{"compound": "YBr", "space_group": "P-3m1, No. 164", "system": "atomically thin sheet, thickness 1 layer", "method": "r2SCAN+D3(BJ)", "E_vac − EF [eV]": 4.52}
{"compound": "CsRbPtCl6", "space_group": "F-43m", "system": "(110) surface, 14.7 Å film", "method": "PET-OMat-S (machine-learned potential)", "specific surface energy [J/m²]": 0.08}
{"compound": "SrFe2As2", "system": "film, in (101) orientation,, thickness ~8 Å, Bi replacing the outermost As atoms", "method": "r2SCAN", "density of states within about 0.2 eV of the Fermi energy [states/eV per atom]": 0.529, "DOS spin polarization near EF [%]": -5.66, "maximum local spin moment [μB]": 2.748}
{"compound": "Mg3H2Cl4", "space_group": "I4/mmm", "system": "(100) surface, 3.6 Å film", "method": "MACE-MPA-0 (machine-learned potential)", "specific surface energy [J/m²]": 0.30}
{"compound": "Cu2Ga2SSe3", "space_group": "C2, No. 5", "method": "PBE", "unit-cell parameter a [Å]": 12.44, "length of lattice vector b [Å]": 5.620, "c lattice constant [Å]": 5.604}
{"compound": "Nb4Co4Sn3Pb", "space_group": "P-43m, No. 215", "system": "Bi_Sn center, on 1 of 6 sublattice sites", "method": "r2SCAN", "remark": "doubtful: the moment doesn't fit the electron count, so bands are partly filled on this k-mesh", "total magnetization of the cell [μB]": 0.654, "maximum local spin moment [μB]": 0.100}
{"compound": "PtS2", "space_group": "P-3m1", "measured": "formation enthalpy = -26 kcal/mol, or -0.376 eV/atom (298 K)", "method": "PBEsol", "remark": "doubtful: it includes the strain energy of another functional's geometry", "ΔHf [eV/atom]": -0.42}
{"compound": "2H delafossite CuGaO2", "measured": "CuGaO2 (R-3m): volume = 11.32 Å³/atom (diffraction)", "method": "PBEsol", "atomic volume [Å³ per atom]": 10.9}
{"compound": "GaAl2Sb3", "space_group": "P3m1, No. 156", "system": "(11-20) surface, 4.4 Å thick", "method": "PBE", "average nearest-neighbor distance ⟨dNN⟩ [Å]": 2.644, "film thickness t from the outermost nuclear positions [Å]": 2.791, "shortest interatomic distance d_min [Å]": 2.642}
{"compound": "Ba4HfZrPb2O12", "space_group": "I4/mmm, No. 139", "method": "PW91", "remark": "doubtful: the cell and its end members may not have kept one structure", "mixing energy relative to Ba2ZrPbO6 and Ba2HfPbO6 in the P4/mmm structure [meV atom⁻¹]": -0.223}
{"compound": "TiIrSi2", "space_group": "Pmn21", "system": "(100) surface, 3.9 Å film", "method": "PW91", "remark": "doubtful: it includes the strain energy of another functional's geometry", "specific surface energy [J/m²]": 1.52}
{"compound": "TiNbC2", "space_group": "P4/mmm, No. 123", "system": "(110) surface, 6.6 Å thick", "method": "WC", "remark": "doubtful: it includes the strain energy of another functional's geometry", "specific surface energy [J/m²]": 1.66}
{"compound": "chalcopyrite CdSiAs2", "space_group": "I-42d, No. 122", "system": "(110) surface, 4.2 Å thick", "method": "HSE06@PBE", "ionization potential (IP) [eV]": 5.73}
{"compound": "HfZr3O8", "space_group": "Pmm2, No. 25", "system": "Nb_Zr center (site 2 of 2), on 1 of 12 sublattice sites", "method": "PBE", "remark": "doubtful", "maximum local spin moment [μB]": 0.444}
{"compound": "KIn2Ga2", "space_group": "I4/mmm", "method": "PBEsol", "atomic volume [Å³ per atom]": 24.7}
{"compound": "InGaSSe", "space_group": "P-6m2, No. 187", "system": "V_S^{×} center, supercell size: 32 atoms, reference: pure elements", "method": "SevenNet-l3i5+D3(BJ) (machine-learned potential)", "formation enthalpy [eV]": 2.13}